DFT results

Au8WNb (space group #65) | HSE06 | V/N 17 Å³ per atom
ordered Al0.25In0.75OF (space group #156) | r2SCAN | V/N 14 Å³ per atom
Mn3Fe (space group Pm-3m) | r2SCAN+rVV10 | V/N 10 Å³ per atom
VNb2TiN4 (space group #25) | rVV10 | V/N 10 Å³ per atom
GaIrCa2N (space group #123) | rMS-RPBEl | V/N 20 Å³ per atom
ordered HfTa0.5Nb0.5Ge (space group #71) | HSE06 | V/N 18 Å³ per atom
BiPtZr6Sb (space group #174) | OFR2 | V/N 22 Å³ per atom
MoW2Si6 (space group #21) | PET-OMAD-S (machine-learned potential) | V/N 13 Å³ per atom
KNaSrSn (space group F-43m) | PBEsol | V/N 32 Å³ per atom
ordered In0.25Ga0.75P0.5As0.5 (space group #156), pressurized to 4 GPa | GFN1-xTB (tight binding) | V/N 22 Å³ per atom
Zn2MgO3 (space group #44) | SevenNet-l3i5 (machine-learned potential) | V/N 12 Å³ per atom
AlPdPt2 (space group #127) | r2SCAN+SOC | V/N 15 Å³ per atom
ordered Cs0.5K0.5AgO2 (space group #5) | MS2 | V/N 23 Å³ per atom
Ti4Al2O11 (space group #2) | SevenNet-l3i5+D3(BJ) (machine-learned potential) | V/N 13 Å³ per atom
LaSi2TaO8 (space group #119) | r2SCAN | V/N 12 Å³ per atom
SnZnCu2S4 (space group #121), +2.25% axial strain in the [100] direction | r2SCANh | V/N 20 Å³ per atom; vs expt.: unstrained SnZnCu2S4 (I-4): volume = 20.02 Å³/atom (293 K, diffraction)
Mg4KP3 (space group #166) | r2SCAN+D3(BJ) | V/N 23 Å³ per atom
Ta2SrBa3O9 (space group #164) | vdW-DF | V/N 16 Å³ per atom; vs expt.: Ta2SrBa3O9 (P63/mmc): volume = 16.34 Å³/atom (diffraction)
PbWF6 (space group Fm-3m) | r2SCAN | V/N 22 Å³ per atom
ScRbTe2 (space group #166) | PBEsol | V/N 33 Å³ per atom
ScCuSe2 (space group C2/m) | PET-OMat-S+D3(BJ) (machine-learned potential) | V/N 20 Å³ per atom
Ca2SrO3 (space group #164), pressurized to 6 GPa | r2SCAN+rVV10 | V/N 14 Å³ per atom
ordered YP0.5Sb0.5 (space group #123) | r2SCAN | V/N 27 Å³ per atom
KSeO2F (space group #11), +1.6% axial strain in the [100] direction | r2SCAN | V/N 18 Å³ per atom